Simulation summary

Formula & Space group & Theory & Remark & Result & experiment \\
\hline
PtCoGeSi & P4mm & vdW-DF-C09 & - & average vF 3.353 10⁵ m/s & - \\
1T-PdTe2 & - & PBEsol & doubtful & average vF 6.316 10⁵ m/s & - \\
face-centered cubic Pd & - & PBEsol & - & average vF 2.955 10⁵ m/s & - \\
AgInSn & Amm2 & PBE+D3 & - & average vF 11.08 10⁵ m/s & - \\
CeCuBi & F-43m & PBE & - & average vF 0.929 10⁵ m/s; maximum spin magnetic moment on a single atom 0.685 μB & - \\
ZrTiN2 & P-6m2 & r2SCAN & doubtful & average vF 4.291 10⁵ m/s & - \\
L12 Ag3In & - & PBE & - & average vF 11.80 10⁵ m/s & - \\
D022 VAl3 & - & PBE & - & average vF 2.105 10⁵ m/s & - \\
Heusler TiCo2Sn & Fm-3m & PBEsol & - & average vF 2.735 10⁵ m/s; maximum spin magnetic moment on a single atom 1.011 μB & ordered moment 1.03 μB (for Co, Moment per Co) \\
TiNbRu2 & Fm-3m & PBEsol & - & average vF 3.425 10⁵ m/s & - \\
L12 VPt3 & - & PBEsol & doubtful & average vF 2.380 10⁵ m/s & - \\
EuGe2 & P6/mmm & PBE & - & average vF 3.152 10⁵ m/s; maximum spin magnetic moment on a single atom 6.509 μB & - \\
B2 TiOs & Pm-3m & PBEsol & doubtful & average vF 6.883 10⁵ m/s & - \\
TiS2 & P-3m1 & LDA & - & average vF 3.549 10⁵ m/s & - \\
TiCo & Pm-3m & PBEsol & - & average vF 3.224 10⁵ m/s; maximum spin magnetic moment on a single atom 0.750 μB & - \\
L12 PtAu3 & - & r2SCAN & doubtful & average vF 7.396 10⁵ m/s & - \\
L12 LaPd3 & Pm-3m & PBEsol & - & average vF 7.358 10⁵ m/s & - \\
CrB-type ZrSi & - & PBEsol & doubtful & average vF 4.869 10⁵ m/s & - \\
Ga & Cmce & PBE+rVV10L & doubtful & average vF 7.213 10⁵ m/s & - \\
face-centered cubic Cd & - & PBE+D3(BJ)+SOC & doubtful & average vF 13.37 10⁵ m/s & - \\
PtCoO2 & R-3m & LDA & - & average vF 5.420 10⁵ m/s & - \\
L12 NaPb3 & - & r2SCAN & doubtful & average vF 6.310 10⁵ m/s & - \\
hcp Rh & P6_3/mmc & SCAN & doubtful & average vF 4.092 10⁵ m/s & - \\
MgSn & Pmmn & PBE & doubtful & average vF 9.010 10⁵ m/s & - \\
Ti2SiGe & P-6m2 & r2SCAN & - & average vF 3.762 10⁵ m/s & - \\
TaNbAsP & Imm2 & PBEsol & doubtful & average vF 3.234 10⁵ m/s & - \\
GdSb & Fm-3m & PBEsol & - & average vF 5.929 10⁵ m/s; maximum spin magnetic moment on a single atom 6.955 μB & - \\
IrPt3 & P4/mmm & optB88-vdW & doubtful & average vF 3.208 10⁵ m/s & - \\
AuBi2 & Fm-3m & PBE & - & average vF 12.63 10⁵ m/s & - \\
In2NAs & P3m1 & AM05 & doubtful & average vF 3.688 10⁵ m/s & - \\
NiCu2 & I4/mmm & PW91 & - & average vF 4.398 10⁵ m/s & - \\
L11 NiCu & - & PBEsol & - & average vF 3.299 10⁵ m/s & - \\